First-principles data

Formula & Symmetry & Case & lab value & Functional & Remark & Result \\
\hline
(131) thallic chloride surface & Cmcm & - & - & r²SCAN+rVV10 & perhaps lowered by a distortion & surface energy σ 0.18 J m-2 \\
Nd2Ni3IrP4 & P-4m2 & - & - & r²SCAN & - & crystal density 8.47 g/cm3; signed distance to the hull of all other phases (positive above) 83 meV atom⁻¹; electronic density of states at the Fermi level N(E_F) 0.40 per eV per atom \\
geikielite (magnesium titanium trioxide) & R-3 & - & volume = 10.25 Å³/atom (diffraction) & r²SCAN+rVV10 & - & atomic volume 10.2 Å³/atom \\
CsRbCo2O4 & I-4 & - & - & r²SCAN+U & - & E_f -1.38 eV/atom \\
Sc2Ni2SnSb & P-4m2 & (001) surface & - & r²SCAN & on the Ni side of (001), nearest to Ni & CH4 dissociated-state energy with the fragments next to each other (r2SCAN meta-GGA) -0.41 eV \\
Ga2In2AsSb3 grown cation-first on InAs that is strained by +0.25% & - & - & - & r²SCAN & positive if it keeps its carrier in the second material & valence band edge offset -0.518 eV; conduction-band offset ΔE_c 0.366 eV \\
Sc2RhGa & P4/mmm & - & - & r²SCAN & - & magnetic moment 0.00 Bohr magnetons per atom \\
(110) L12 trinickel aluminide surface & - & - & - & PBE & - & surface energy σ 2.24 J m-2 \\
boron-doped silicon grown at 700 °C with a dopant concentration of 10^20.25 cm⁻³ & - & - & - & HSE (25% exact exchange in Si, 33% in Ge) defect energies with mass action & - & log10 p (cm^-3) 20.20; solute supersaturation Δμ 0.722 eV \\
TiP & P63/mmc & - & - & r²SCAN & - & calculated E_g 0.00 eV \\
WTeSe & P-3m1 & - & - & r²SCAN+D4 & - & crystal density 9.29 g/cm3; signed distance to the hull of all other phases (positive above) 50 meV atom⁻¹ \\
KSi3P3 & Pmn21 & - & - & r²SCAN+rVV10 & - & atomic volume 23.4 Å³/atom \\
WReGa & P4/nmm & (001) surface & - & r²SCAN & - & dissociative adsorption barrier of gas-phase H2 (r2SCAN) 0.22 eV; H2 dissociation TS energy (r2SCAN) 0.22 eV; H2 dissociated-state energy with the fragments next to each other (r2SCAN meta-GGA) -1.02 eV \\
La2GdLuO6 & P21/c & - & - & r²SCAN & - & crystal density 7.71 g/cm3; signed distance to the hull of all other phases (positive above) 22 meV atom⁻¹; cohesive energy E_c 7.05 eV/atom \\
Ba2WS4Cl2 & C2 & - & - & r²SCAN+rVV10 & - & E_f -1.79 eV/atom \\
MgTe incorporating 50% ZnTe and 10^18.5 lithium atoms per cm³, grown at 1000 °C with anion share 1 under a hydrogen pressure of 10^−1 bar and subsequently heat-treated at 500 °C & - & - & - & r²SCAN & - & log10 p (cm^-3) 18.45; log10 of the solid solubility limit in atoms/cm³ 20.90; solute supersaturation Δμ -0.838 eV \\